[DFT (r2SCAN)] CrIr3 [Pm-3m], +1.5% biaxial strain in the (110) plane: volume per atom = 14 A^3/atom
[HISS] chalcopyrite GaCuSe2 [I-42d], (100) in-plane biaxial strain of +0.5%: volume per atom = 22 A^3/atom [experiment: unstrained GaCuSe2 (I-42d): volume 21.76 Å³/atom (293 K, diffraction)]
[HISS] monoclinic AgSb [P2_1/m]: volume per atom = 22 A^3/atom
[MACE-MPA-0 (machine-learned potential)] orthorhombic BiNi2LaC [Cmcm]: volume per atom = 18 A^3/atom
[r2SCAN+SOC] tetragonal Y4NS3 [I4/mmm]: volume per atom = 20 A^3/atom
[MACE-MPA-0 (machine-learned potential)] orthorhombic Ni3Cu3Pt2 [Fmmm]: volume per atom = 13 A^3/atom
[WC] tetragonal Ag2MgSiTe4 [I-4]: volume per atom = 31 A^3/atom
[optB86b-vdW] tetragonal BaSe3 [P4/mbm]: volume per atom = 27 A^3/atom [experiment: BaSe3 (P-421m): volume 28.15 Å³/atom (diffraction)]
[DFT (r2SCAN)] CaPd3ZnAl [P2/m]: volume per atom = 18 A^3/atom
[PET-OMat-S (machine-learned potential)] monoclinic Y2MgF8 [C2/m], [010] axis strained uniaxially by +3%: volume per atom = 14 A^3/atom
[DFT (r2SCAN)] rhombohedral WZn2CaO6 [R3]: volume per atom = 12 A^3/atom
[DFT (r2SCAN)] SrSc2HfO6 [P-3m1]: volume per atom = 14 A^3/atom
[DFT (PBEsol)] orthorhombic AlGaYLa [Amm2]: volume per atom = 26 A^3/atom
[WC] trigonal MgBa2H6 [P-3m1]: volume per atom = 14 A^3/atom
[r2SCAN0] tetragonal MgBeSi2As4 [I-42m]: volume per atom = 21 A^3/atom
[DFT (PBEsol)] tetragonal Rb2Mg2SbBi [P4mm]: volume per atom = 34 A^3/atom
[hybrid DFT (HSE06)] ZrTa2N [P4/nmm]: volume per atom = 15 A^3/atom
[r2SCAN+SOC] cubic AlLu [Pm-3m]: volume per atom = 21 A^3/atom
[DFT (r2SCAN)] rhombohedral AlGa3Mg2O8 [R3m]: volume per atom = 10 A^3/atom
[DFT (PBEsol)] Sr2BaAl [P4mm]: volume per atom = 42 A^3/atom
[DFT (PBEsol)] LuScO2S [P4mm]: volume per atom = 16 A^3/atom
[DFT (PBEsol)] Sr2GaSi3 [Pmm2]: volume per atom = 22 A^3/atom
[DFT (r2SCAN)] tetragonal AlIn4AuSe8 [P-42m]: volume per atom = 28 A^3/atom
[DFT (r2SCAN)] Y3Au2In [P4/mmm], +1% biaxial strain in the (100) plane: volume per atom = 24 A^3/atom
[rMS-RPBEl] orthorhombic Pb2SeTe [Pmm2]: volume per atom = 33 A^3/atom
[rVV10] monoclinic C2BiO3 [C2/m], (100) in-plane biaxial strain of -1.6%: volume per atom = 14 A^3/atom
[MS-PBEl] tetragonal Ir2LaB2C [I4/mmm]: volume per atom = 13 A^3/atom
[PET-OMAD-S (machine-learned potential)] chalcopyrite GaCuS2: volume per atom = 18 A^3/atom [experiment: volume 18.75 Å³/atom (diffraction)]
[PET-OMat-S (machine-learned potential)] Zr5TiSn2 [I4/mmm]: volume per atom = 22 A^3/atom
[DFT (r2SCAN)] orthorhombic Ni2HfLa [Amm2]: volume per atom = 19 A^3/atom
[mBEEF] orthorhombic Ag3Zr6TiHf2 [Cmmm]: volume per atom = 21 A^3/atom
[DFT (r2SCAN)] orthorhombic Al4InNAs4 [Imm2]: volume per atom = 21 A^3/atom